Computed values

NaClO3 [P213] by RPBE -> elastic modulus C33 30.4 GPa, elastic modulus C44 9.5 GPa, elastic modulus C66 9.5 GPa [measured: C44 11.8 GPa (cubic, single crystal)]
tetragonal potassium azide by PBE0 -> average volume per atom 17.0 Å3/atom [measured: volume 16.62 Å³/atom (diffraction)]
defect chalcopyrite ZnGa2S4 [I-4] by PBEsol -> average volume per atom 20.4 Å3/atom
CsH2PO4 [P21/m] by optB86b-vdW -> effective isotropic shear modulus μ 11.6 GPa, orientation-averaged Young's modulus 30.3 GPa, effective isotropic Poisson ratio 0.302, elastic modulus C11 86.5 GPa, elastic modulus C12 14.6 GPa, elastic modulus C13 10.8 GPa
rock-salt zirconium carbide [Fm-3m] by HSE06+D3 -> elastic modulus C33 546 GPa, elastic modulus C44 179 GPa, elastic modulus C66 179 GPa [measured: C44 159.3 GPa (cubic, single crystal, 298 K)]
layered LiCoO2 [R-3m] by vdW-DF-cx (remark: without LO-TO splitting) -> highest-frequency Γ mode without LO–TO splitting 583 cm⁻¹ [measured: highest zone-centre phonon 595 cm⁻¹ (rhombohedral layered, Raman spectroscopy)]
Bi12GeO20 [I23] by HSEsol -> computed smallest direct gap 3.94 eV
CoCO3 [R-3c] by PBEsol -> average volume per atom 9.0 Å3/atom [measured: volume 9.39 Å³/atom (diffraction)]